With HSE06, we obtain for La3YTi4O14 (No. 166) a calculated band gap of 4.48 eV. Calculations on Cd3Pd(H2PO3)8·4H2O (No. 1) with HSE06 yield a calculated band gap of 3.74 eV. Calculations on Ca3In2O6 (No. 26) with HSE06 yield a calculated band gap of 3.81 eV. With DD-r2SCANH with spin-orbit coupling, we obtain for stannite CuZn2InS4 a calculated band gap of 2.26 eV. With HSE06, we obtain for PbBe35(CN2)36 (No. 121) a calculated band gap of 4.48 eV. When CuInS2 (I-42d) is measured, the band gap is 1.5 eV (optical absorption and thermoreflectance). Calculations on chalcopyrite copper indium sulfide (No. 122) with HSE06 yield a calculated band gap of 1.22 eV. Calculations on Ag16TiSi7S24 (No. 1) with DD-r2SCANH with spin-orbit coupling yield a calculated band gap of 2.64 eV. Calculations on K3BiAs6Se12 (No. 147) with DD-r2SCANH with spin-orbit coupling yield a calculated band gap of 2.07 eV. Calculations on ZrPtSn (F-43m) with HSE06 yield a calculated band gap of 1.30 eV. Experiment gives Bi2MgO6 (P42/mnm) a band gap of 1.66 eV (trirutile, powder, UV-Vis diffuse reflectance). With r2SCANh, we obtain for Bi2MgO6 (P42/mnm) a calculated band gap of 0.97 eV. Calculations on CuMgV2O7 (No. 9) with HSE06 yield a calculated band gap of 3.61 eV. As measured, CoAsS (cobaltite, Pca21) has a band gap of 0.75 eV (298 K). Calculations on CoAsS (cobalt sulfarsenide) (No. 198) with HSE06 yield a calculated band gap of 1.76 eV. With HSE06, we obtain for ErAgW2O8 (C2/m) (remark: 4f levels left out) a calculated band gap of 4.49 eV. Measurements on MoSe0.5S1.5 (alloy, P63/mmc) find an optical gap of 1.79 eV (1 layer, photoluminescence). Calculations on ordered MoSe0.5S1.5 (No. 156) with DD-RSH-CAM with spin-orbit coupling yield a calculated band gap of 1.19 eV. Calculations on Sc2Ge2O7 (scandium pyrogermanate) (No. 227) with DD-RSH-CAM with spin-orbit coupling yield a calculated band gap of 7.07 eV. With r2SCANh, we obtain for HfSnNb2(PO4)6 (No. 146) a calculated band gap of 4.51 eV. Calculations on Ag24CoP24S23 (No. 1) with HSE06 yield a calculated band gap of 0.57 eV. Calculations on TbCu3Te3 (No. 148) with HSE06 (remark: 4f levels left out) yield a calculated band gap of 1.19 eV. Calculations on CdInSbTe (No. 160) with HSE06 yield a calculated band gap of 0.81 eV. Calculations on Ba8Zn7Tc(CO3)8F16 (P-6) with PBE0 yield a calculated band gap of 3.30 eV. Measurements on SiTe (amorphous) find an optical gap of 1.24 eV (mobility edge to mobility edge transition, pump-probe reflectivity). With HSE06, we obtain for SiTe (silicon monotelluride) (No. 160) a calculated band gap of 0.12 eV. With r²SCAN, we obtain for Ba2GeSe (No. 12) a calculated band gap of 0.00 eV. With r²SCAN, we obtain for Mn4FeGa (No. 12) a calculated band gap of 0.00 eV. With HSE06, we obtain for CdIn4Sb4S (No. 8) a calculated band gap of 0.47 eV. As measured, CdGeP2 (I-42d) has a band gap of 1.8 eV (chalcopyrite, 298 K). With DD-RSH-CAM with spin-orbit coupling, we obtain for chalcopyrite cadmium germanium phosphide a calculated band gap of 1.76 eV. With r²SCAN, we obtain for NaCl-type rhodium monohydride a calculated band gap of 0.00 eV. Calculations on Li2MgFeSi5O13 (No. 2) with r²SCAN yield a calculated band gap of 1.52 eV. With HSE06, we obtain for CNS2F5 (No. 2) a calculated band gap of 4.45 eV. With HSE06, we obtain for Al2MoO6 (No. 136) a calculated band gap of 2.34 eV. With r²SCAN, we obtain for HfTi2N3 (No. 164) a calculated band gap of 0.00 eV. Calculations on Sr8Hg7ZnS16 (No. 2) with HSEsol yield a calculated band gap of 3.18 eV. Calculations on Rb7Na4CaCe4F24 (No. 1) with r2SCAN+U yield a calculated band gap of 0.43 eV.